{"compound": "pyrochlore Lu2O7Sn2", "method": "r2SCAN meta-GGA", "computed band gap [eV]": 3.47}
{"compound": "LiO2Ta", "space_group": "P63/mmc, hexagonal", "method": "HSE06 hybrid DFT", "computed band gap [eV]": 2.72}
{"compound": "AlTa3N4", "space_group": "Pm-3m", "method": "r2SCAN meta-GGA", "computed band gap [eV]": 0.00}
{"compound": "ZnGa2ZrN4", "space_group": "P3m1", "method": "DD-RSH-CAM with spin-orbit coupling", "computed band gap [eV]": 3.18}
{"compound": "AuBeCuGeTe4", "space_group": "I-4, tetragonal", "method": "HSE06+D3", "computed band gap [eV]": 0.86}
{"compound": "ZnSiAs2", "space_group": "P-42c", "method": "HSE06 hybrid DFT", "computed band gap [eV]": 0.92, "measured": "ZnSiAs2 (chalcopyrite, I-42d): band gap = 1.7 eV (298 K)"}
{"compound": "trirutile-type Bi2MgO6", "system": "start: HSE06", "method": "GW (G0W0 from HSE06)", "computed band gap [eV]": 1.59, "measured": "band gap = 1.61 eV (trirutile)"}
{"compound": "La2MgO4", "space_group": "Cmce, orthorhombic", "method": "r2SCAN meta-GGA", "computed band gap [eV]": 3.63}
{"compound": "Pb2SeS", "space_group": "R-3m", "method": "r2SCAN+rVV10", "computed band gap [eV]": 0.57, "measured": "PbS0.5Se0.5 (alloy, Fm-3m): band gap = 0.33 eV (300 K)"}
{"compound": "As3Hg2P", "space_group": "Pm, monoclinic", "method": "HSE06 hybrid DFT", "computed band gap [eV]": 0.00}
{"compound": "LiO2Ti", "space_group": "Pmc21, orthorhombic", "method": "r2SCAN meta-GGA", "computed band gap [eV]": 0.00}
{"compound": "HfWO5", "space_group": "P-1", "system": "start: r²SCAN", "method": "GW (G0W0 from r2SCAN)", "computed band gap [eV]": 4.76}